formula & space group & system & functional & remark & result & experiment \\
\hline
Co$_4$PtNi & P6/mmm & - & PET-OMat-S (machine-learned potential) & - & formation enthalpy 0.01 eV/atom & - \\
HfVP & P-62m & - & PBEsol & - & second-order elastic constant C$_{13}$ 130.2 GPa; second-order elastic constant C$_{33}$ 255.9 GPa; second-order elastic constant C$_{44}$ 146.6 GPa; largest local spin magnetic moment μ$_{spin}$ 0.641 μB; Poisson's ratio ν$_H$ in the Hill approximation 0.258; v$_L$ (polycrystal) 5.767 km/s & - \\
Mg4Al & Immm & - & r2SCAN & - & average volume per atom 21.1 Å³/atom & - \\
BaCu$_2$TiO$_3$Se & P1 & - & r2SCAN & doubtful & directionally averaged hole effective mass (harmonic mean) 3.703 m_e & - \\
cadmium metastannate & R3c & - & TM & - & calculated direct band gap 0.917 eV & CdSnO3 (Pnma): band gap = 3.0 eV (powder) \\
monoclinic HfK$_2$SeSnTe$_3$ & Pm & - & r2SCAN & - & density 5.267 g cm⁻³; average distance from each atom to its closest neighbor 3.010 Å; a-axis length 7.756 Å; b-axis lattice constant 4.271 Å; lattice parameter c 8.274 Å; conventional-cell β 105.6 ° & - \\
Zr2PtAu & P4/mmm & - & PET-MAD-S 1.6 (machine-learned potential) & doubtful: it relaxed to a cell whose proportions differ from the given one's by over 8%; without LO-TO splitting & top zone-centre optical mode 208 cm⁻¹ & - \\
In$_2$Al$_5$Sb$_7$ & R3m & on the lattice of In2Ga5Sb7 & HSE06 & - & calculated E$_{gap}$ 1.23 eV & - \\
Rb$_5$KSOTe & P4mm & - & r2SCAN+D3(BJ)-ATM & doubtful & directionally averaged hole effective mass (harmonic mean) 2.525 m_e & - \\
SrGaSb & P3m1 & - & optB86b-vdW & - & calculated E$_{gap}$ 0.32 eV & - \\
CdZn4S3Te2 & R3m & -0.75% biaxial strain in the (11-20) plane & PET-OMAD-S (machine-learned potential) & - & average volume per atom 23.5 Å³/atom & - \\
PbPo & F-43m & - & HSE06 & - & formation enthalpy -0.14 eV/atom & - \\
ThCs₂Br₅I & I4mm, tetragonal & +1.6% uniaxial strain along [100], other dimensions held & vdW-DF-cx & - & calculated E$_{gap}$ 3.71 eV & - \\
HfPtSe$_3$Te & P3m1 & - & rVV10 & - & incompressibility 38 GPa & - \\
WFe3Si2 & P4/mmm & -0.75% uniaxial strain along [100] & PBEsol & without LO-TO splitting & top zone-centre optical mode 446 cm⁻¹ & - \\
PtAg & Fddd & - & r2SCAN & - & average DOS within approximately ±0.4 eV of the Fermi level 0.751 states/eV per atom; largest normal-mode wavenumber at the simulation cell's Brillouin-zone center 191.0 cm⁻¹ & - \\
CaTiIrIn & F-43m & - & N12 & - & lowest zone-center optical phonon frequency (negative if imaginary) 127.3 cm⁻¹; extraordinary minus ordinary refractive index 0.000 & - \\
ScRhAu$_2$ & P4/mmm & - & mBEEF & - & formation enthalpy -0.81 eV/atom & - \\
TiGe$_2$C$_3$ & P6$_3$mc & - & PBEsol & - & average volume per atom 12.3 Å³/atom & - \\
Mg$_2$ScAg & F-43m & - & vdW-DF3-opt1 & - & average DOS within approximately ±0.2 eV of the Fermi level 0.613 states/eV per atom; mean carrier speed at the Fermi energy 3.988 10⁵ m/s & - \\
Al$_2$AsPSe$_8$ & P1 & on the lattice of Sc2AsPSe8 & r2SCAN+D3(BJ) & without LO-TO splitting & top zone-centre optical mode 436 cm⁻¹ & - \\
AsScSeTe$_2$ & R-3m & - & optPBE-vdW & - & directionally averaged hole effective mass (harmonic mean) 0.184 m_e & - \\
ordered SrBr$_{0.75}$Cl$_{1.25}$ & Pm & - & r2SCAN & doubtful & directionally averaged hole effective mass (harmonic mean) 1.880 m_e & - \\
Ag$_3$AsSe$_4$ & P-43m & - & PBEsol+SOC & doubtful & average DOS within approximately ±0.2 eV of the Fermi level 0.418 states/eV per atom & - \\